First-principles data

Within B1WC, CoAsO₄ in C2/m (at 6 GPa) is found to have a calculated Eg^dir of 3.724 eV.

HgYAuGa in F4̄3m was studied in PET-OMat-S (machine-learned potential) (remark: without LO-TO splitting), where its highest-frequency Γ mode without LO–TO splitting equals 139 cm⁻¹.

WMo₃Se₄Te₄ in P3m1 (strained +2.25% in shear between [11̄00] and [112̄0]) was studied in optB88-vdW (remark: doubtful: the gap is so narrow that the bands may be crossed or inverted), where its calculated Eg^dir equals 0.139 eV.

Within DFT (PBEsol), ScAlO₃ in R3̄ is found to have a G_VRH of 100.3 GPa, an E_Hill of 259.3 GPa, a C11 of 367.1 GPa, a C12 of 171.2 GPa and a C13 of 121.5 GPa. Experiment gives ScAlO3 (perovskite, Pnma) a shear modulus of 140 GPa (isotropic aggregate).

ordered Hf₀.₅Zr₀.₅O₂ in P2₁/m was studied in DFT (PBEsol), where its compression modulus equals 171 GPa.

InOF in P2₁/c was studied in HSE06 hybrid DFT (remark: doubtful), where its V/N equals 12.6 Å^3/atom. In the lab, InOF (Fddd) shows a volume of 12.48 Å³/atom (diffraction).

Within r2SCAN meta-GGA, Nb₂WSi₆ in C222 is found to have an enthalpy of formation of -0.44 eV atom⁻¹.

Within HSE06+D3(BJ), ZrTaSeTe₃ in P3m1 (remark: without LO-TO splitting) is found to have a highest-frequency Γ mode without LO–TO splitting of 279 cm⁻¹.

RbClF₂ in R3̄m (in the unit cell of CsClF₂) was studied in DFT (PBEsol), where its lowest ω_opt(Γ) (< 0 if imaginary) equals 49.40 cm⁻¹, its mean high-frequency relative permittivity equals 1.926, its orientationally averaged refractive index in the long-wavelength limit equals 1.388 and its Δn (ne − no) equals 0.212.

LaLuCu₂O₂Se₂ in P4mm ((100)-plane biaxial strain: -2%) was studied in DFT (PBEsol), where its energy relative to the unstrained structure equals 7.221 meV atom⁻¹ and its mean in-plane stress (negative in compression) equals -3.631 GPa.

MgZn2Te3 in Cmc21 was studied in CAM-B3LYP, where its calculated energy gap equals 5.06 eV.

ZnS in P6₃mc ((0001)-plane biaxial strain: +3%) was studied in r2SCAN meta-GGA, where its V/N equals 20.4 Å^3/atom. In experiments on unstrained ZnS (16-layer polytype, P63mc), the volume is 19.78 Å³/atom (diffraction).

Within DFT (PBEsol), ordered In₀.₄Al₀.₆P in I4̄m2 (at 2 GPa) is found to have a V/N of 21.8 Å^3/atom.

Within r2SCAN meta-GGA, γ′-TiCo₃ ((111)-plane biaxial strain: -2.4%) (remark: doubtful) is found to have a lowest ω_opt(Γ) (< 0 if imaginary) of 191.0 cm⁻¹.

Zn₂SiO₄-V in Imma was studied in PET-OMAD-S (machine-learned potential), where its V/N equals 9.9 Å^3/atom. When Zn2SiO4 (Imma) is measured, the volume is 9.90 Å³/atom (diffraction).

AgMgAlTe3 in Cm was studied in SevenNet-l3i5 (machine-learned potential), where its elastic Debye temperature θD equals 177.2 K.

Within r2SCAN meta-GGA, AlB2N2P in I-4m2 is found to have a unit-cell edge length a of 2.980 Å, a c-axis lattice parameter of 12.63 Å, a density of 3.184 g/cm3, a mean NN distance of 1.774 Å, a smallest first-neighbour distance of boron of 1.719 Å and a d_max from B to its first coordination shell of 1.905 Å.

SnGe₂ in P3̄m1 ((0001)-plane biaxial strain: +1%) was studied in r2SCAN meta-GGA, where its V/N equals 27.3 Å^3/atom.

Within HSE06 hybrid DFT, TaV₂MoO₆ in R3 (at 7.5 GPa) (remark: doubtful) is found to have a magnetic moment per atom of 0.30 Bohr magnetons per atom.

CsLiCu₂Br₄ in I222 (-1% [100] uniaxial strain) was studied in DFT-LDA, where its calculated energy gap equals 2.22 eV.

GeSi₅ in Imm2 (at 4 GPa) was studied in r2SCAN meta-GGA, where its d_max from Ge to its first coordination shell equals 2.370 Å and its volume change equals -3.861 %.

Within PET-OMat-S (machine-learned potential), Li₂GeSiS₄ in Fmm2 (remark: without LO-TO splitting) is found to have a highest-frequency Γ mode without LO–TO splitting of 505 cm⁻¹.

RbLiZnS₂ in C2/c ((100)-plane biaxial strain: +1.5%) was studied in r²SCAN+D4, where its mean high-frequency relative permittivity equals 4.001 and its orientationally averaged refractive index in the long-wavelength limit equals 2.000.

Within rSCAN, RbK5P2 in P3m1 (+0.75% biaxial strain in the (0001) plane) is found to have a calculated Eg^dir of 0.509 eV.

LaY₂NO₂ in P3̄m1 was studied in r2SCAN meta-GGA, where its V/N equals 15.2 Å^3/atom.

CaGeSeO6 in P312 was studied in DFT (PBEsol) (remark: without LO-TO splitting), where its highest-frequency Γ mode without LO–TO splitting equals 712 cm⁻¹.

InGa₂Al₂Sb₅ in R3m was studied in PET-OMat-S (machine-learned potential) (remark: without LO-TO splitting), where its highest-frequency Γ mode without LO–TO splitting equals 310 cm⁻¹.

IrRh₃ in P4/mmm was studied in r2SCAN meta-GGA, where its ρ(300 K) equals 5.8 μΩ·cm.

Within DFT (PBEsol), Au₄CuGaAs in P4/mmm is found to have an average DOS within approximately ±0.2 eV of the Fermi level of 0.343 states/eV per atom.

RhPTe in P2₁3 was studied in DFT (PBEsol) (remark: doubtful), where its static relative permittivity equals 28.9.

MgY₂Cu in P4/mmm (in the unit cell of MgY₂Ag) was studied in DFT-LDA, where its average DOS within approximately ±0.2 eV of the Fermi level equals 1.112 states/eV per atom and its mean Fermi velocity ⟨vF⟩ equals 2.519 10⁵ m/s.

Ti2Ni in I4/mmm (-1.2% biaxial strain in the (001) plane) was studied in HISS, where its calculated energy gap equals 0.00 eV.